DFT results

K2HfF4Br2 (space group C2/m) by PBEsol -> mean electron mass 0.50 electron masses
ZrTa2SiC2 (space group P63mc) by PBEsol -> density of states within about 0.4 eV of the Fermi level 0.363 states/eV per atom, shear modulus (Hill average) 127.6 GPa, Young's modulus (Hill average) 322.8 GPa, elastic constant C11 360.2 GPa, elastic constant C12 123.8 GPa, elastic constant C13 186.8 GPa
ZrNi3Si2 (space group P6/mmm) by BEEF-vdW -> calculated band gap 0.00 eV
AgNbO3 (silver niobium oxide) (space group P4mm) by SCAN -> volume 12.8 Å³ per atom [observed: AgNbO3 (Pbcm): volume = 12.15 Å³/atom (292 K, diffraction)]
Sc2MoAl5 (space group I4mm) by PET-OMat-S (machine-learned potential) (remark: doubtful: the cell is unstable against strain in DFT) -> elastic constant C11 108.6 GPa, elastic constant C12 113.5 GPa, elastic constant C13 68.88 GPa, elastic constant C33 165.7 GPa, elastic constant C44 10.98 GPa
LaYO3 (lanthanum yttrium oxide) (space group P3m1), SL with (m, n) = (3, 3) by r2SCAN0 -> calculated band gap 6.44 eV
MgZn2SeTe2 (space group P3m1), [0001] axis strained uniaxially by +3.6% by PET-OMAD-S (machine-learned potential) -> volume 28.1 Å³ per atom
corundum-type V2O3 (space group R-3c), -1.2% biaxial strain in the (10-10) plane by r2SCAN -> calculated band gap 0.00 eV [observed: unstrained V2O3 (phase not stated): band gap = 0.66 eV (70 K)]
ScOBr (space group Pmmn) by r2SCAN+D3(BJ) -> volume 20.2 Å³ per atom [observed: volume = 20.36 Å³/atom (293 K, diffraction)]
ZrRhNiCu (space group Pmmm), [001] axis strained uniaxially by +1.5% by PBEsol -> density of states within about 0.2 eV of the Fermi level 0.265 states/eV per atom, mean Fermi velocity 3.217 10⁵ m/s, energy relative to the unstrained cell 1.593 meV/atom, uniaxial stress, positive in tension 2.667 GPa
BaZn2BiP (space group F222) by r2SCAN -> density of states within about 0.4 eV of the Fermi level 0.257 states/eV per atom, highest zone-centre vibration of the computed cell 205.9 cm⁻¹, energy of mixing from BaZn2Bi2 and BaZn2P2 in the I4/mmm structure 83.54 meV/atom
PbCd4TeSe4 (space group Cm) by PET-MAD-S 1.6+D3(BJ) (machine-learned potential) -> energy of formation -0.62 eV per atom